Simulation summary

compound & space group & case & functional & volume [Å^3/atom] & lab value \\
\hline
B2 AlRu & Pm-3m & - & DFT-PBEsol & 13.2 & volume = 13.39 Å³/atom (diffraction) \\
Pt & Fm-3m & - & GFN1-xTB (tight binding) & 17.3 & volume = 15.09 Å³/atom (diffraction) \\
rock-salt YTe & Fm-3m & - & DFT (LDA) & 27.4 & volume = 28.57 Å³/atom (diffraction) \\
L11 CuNi & R-3m & - & PET-OMat-S (machine-learned potential) & 11.2 & - \\
Hf3S4Se2 & P-3m1 & - & rev-vdW-DF2 & 23.0 & - \\
Ba3Ti2SnO9 & Cmmm & at 2.5 GPa & CHGNet 0.3.0+D3(BJ) (machine-learned potential) & 13.2 & - \\
A-type La2O3 & - & - & CHGNet 0.3.0 (machine-learned potential) & 16.7 & La2O3 (Ia-3): volume = 18.62 Å³/atom (diffraction) \\
Cr4MoCAs4 & P3m1 & - & PET-OMat-S (machine-learned potential) & 13.2 & - \\
γ-ZrH & - & - & DFT-PBE & 13.1 & volume = 13.01 Å³/atom (diffraction) \\
MnFeCo2Ni4 & Pmm2 & -0.5% biaxial strain in the (010) plane & PET-OMat-S (machine-learned potential) & 11.1 & - \\
LaLuAl2O6 & P4/mmm & - & MACE-MPA-0 (machine-learned potential) & 10.5 & - \\
KYS2 & R-3m & +1% uniaxial strain along [11-20] & WC & 25.3 & unstrained KYS2 (R-3m): volume = 25.54 Å³/atom (293 K, diffraction) \\
ordered CdS0.5Se0.5 & P3m1 & at 1 GPa & DFT-PBEsol & 26.0 & - \\
PbAlS2F & P4/mmm & - & DFT-PBEsol & 17.2 & - \\
Ca2TiSnO6 & Pmm2 & - & DFT-PBE & 13.1 & - \\
GaAl2Sb3 & P3m1 & - & PET-MAD-S 1.6 (machine-learned potential) & 29.3 & - \\